Sc₂C₃N₆ (space group R3̄c) by r2SCAN => electronic permittivity by r2SCAN 4.33
HgPbI₄ (space group Cm) by r2SCAN+rVV10 => density 6.10 g/cm³
2H-TaLiSe₂, temperature: 300 by Boltzmann equation in PET-MAD (on a structure that the potential relaxed and DFT didn't) => free path beyond which half of the heat is carried at 300 K by the Boltzmann equation in a learned potential 14.9 nm
K3Ni(CN)3 (space group P63/m) by r2SCAN => net magnetic moment 0.0 μB/atom
Zn2SiO4 (space group I-42d) by r2SCAN, of the electrons alone, at long wavelengths => refractive index 1.794, birefringence 0.020; vs lab value: Zn2SiO4 (rhombohedral, R-3): size of the birefringence 0.02; Zn2SiO4 (willemite): refractive index 1.691 (natural mineral)
Pt₂LiB₂ (space group I4/mmm) by PBEsol => formation energy -0.4 eV/atom
CrPS (space group Pmn2₁), transition: Curie by r2SCAN+rVV10 fit to orders => mean-field Curie temperature by the fit to orders 453 K, Curie-Weiss temperature by the fit to orders 453 K, magnon bandwidth by the fit to orders 156 meV, spin-wave stiffness by the fit to orders 119 meV Å²
SnMg₂Cl₆ (space group P3̄1m) by HSE06 => calculated band gap 4.1 eV
Ir₂LaB₂ (space group I4/mmm) by PBEsol => formation energy -0.7 eV/atom
rhombohedral TiBaO₃ by r2SCAN => highest vibration at Γ, without the longitudinal shift 541 cm⁻¹, strongest Raman line between 120 and 400 cm⁻¹ 303 cm⁻¹, scattering efficiency of the strongest Raman line between 120 and 400 cm⁻¹ 2409.7 10⁻⁹ per cm and steradian, scattering efficiency of all the Raman lines between 120 and 400 cm⁻¹, longitudinal ones aside 4580.8 10⁻⁹ per cm and steradian, share of the strongest Raman line between 120 and 400 cm⁻¹ in the area of all above 50 cm⁻¹, longitudinal ones aside 41 %; vs lab value: highest zone-centre phonon 522 cm⁻¹ (single crystal, Raman scattering)
HfReTc (space group Imma) by isotropic Eliashberg theory in PBEsol => superconducting temperature by isotropic Eliashberg theory 14.0 K
CdBaCs₂Sb₂ (space group Pmc2₁), temperature: 300 by Boltzmann equation in PET-MAD, on a structure that the potential relaxed and DFT didn't => mean lattice thermal conductivity at 300 K by the Boltzmann equation in a learned potential 0.33 W/(m K), lattice thermal conductivity in its best direction at 300 K by the Boltzmann equation in a learned potential 0.45 W/(m K), lattice thermal conductivity in its worst direction at 300 K by the Boltzmann equation in a learned potential 0.23 W/(m K), ratio of the best direction's lattice thermal conductivity to the worst's at 300 K by the Boltzmann equation in a learned potential 1.95, mean lattice thermal conductivity with one isotope of each element at 300 K by the Boltzmann equation in a learned potential 0.33 W/(m K), mean width of the phonons, as a share of their frequency, at 300 K by the Boltzmann equation in a learned potential 7.8 %
ordered Hf₀.₅Ti₀.₅Si₂ (space group Amm2) by PBEsol => ratio of the highest to the lowest resistivity by direction 2.94, phonon-limited resistivity at 300 K along the best direction 14.41 μΩ cm, resistivity at 300 K of a square wire 8 nm wide 36.6 μΩ cm
RhMn₃N antiperovskite by r2SCAN => root-mean-square Fermi velocity 3.48 10⁵ m/s, excess of the majority spin's squared plasma frequency over the minority's 0.0 eV²
cubic BaCl₂ by PBEsol => density 3.67 g/cm³; vs lab value: BaCl2 (Pnma): density 3.87 g/cm³
NbWO₇Cl (space group P1̄) by r2SCAN, of the electrons alone, at long wavelengths => birefringence 0.380, refractive index 2.133